DFT results

Measurements on unstrained AlAsO4 (P3121) find a volume of 13.63 Å³/atom (293 K, diffraction). At the SevenNet-l3i5+D3(BJ) (machine-learned potential) level, AlAsO4 [P3_121] (biaxial ε∥ = +1.5%, (0001) plane) shows a volume per atom of 14.0 Å^3/atom.
According to PET-OMAD-S (machine-learned potential), Bi6LiSe8 [R-3] has a single-crystal elastic constant C44 of 9.79 GPa, a Poisson's ratio (Hill) of 0.342, a longitudinal wave speed cL in a polycrystal of 2.634 km s⁻¹, a vt (polycrystal) of 1.291 km s⁻¹ and an elastic Debye temperature θD of 144.0 K.
At the PET-OMAD-S (machine-learned potential) level, TaSrP2Cl [Ima2] shows a volume per atom of 22.7 Å^3/atom.
At the rigid-ion Morse (force field) level, TiFe2O5 [Cmc2_1] (uniaxial [100] strain of +3%, laterally clamped) shows a strain energy per atom of 9.866 meV per atom and a tension-positive uniaxial stress of 9.118 GPa.
Measurements on V2C (Pbcn) find a volume of 10.99 Å³/atom (diffraction). At the DFT (PBEsol) level, V2C [P-3m1] shows a volume per atom of 10.7 Å^3/atom.
According to rev-vdW-DF2, MnGe3SSe3 [Pm] has a computed bandgap of 0.00 eV.
At the PET-MAD-S 1.6 (machine-learned potential) level, InNaCs2F6 double perovskite shows a lowest q = 0 optical phonon frequency ν_opt (minus sign if imaginary) of 75.51 1/cm.
According to DFT (PBEsol), NbTaLi2O6 [R-3] (biaxial ε∥ = -4.5%, (0001) plane) has a strain energy per atom of 36.48 meV per atom and an average in-plane stress (tensile positive) of -12.43 GPa.
At the HSE06 hybrid DFT level, a sheet of SnGeSe2 (+4.5% biaxial strain in its plane) shows a computed bandgap of 1.85 eV.
According to DFT (PBEsol), InGa2Al3N6 [P3m1] has a computed direct gap Eg,dir of 1.204 eV.
According to r2SCAN+rVV10, 1T-PtTe2 has a N(E) within ~0.2 eV of EF of 0.383 states/eV per atom and an average electron speed at the Fermi level of 5.438 10⁵ m/s.
According to DFT-LDA, CuCo2Ru [Cm] (biaxial ε∥ = -1.5%, (100) plane) has a N(E) within ~0.2 eV of EF of 1.426 states/eV per atom, an average electron speed at the Fermi level of 2.206 10⁵ m/s, a spin polarisation in the vicinity of the Fermi level of -18.51 % and a maximum spin magnetic moment on a single atom of 1.375 μB.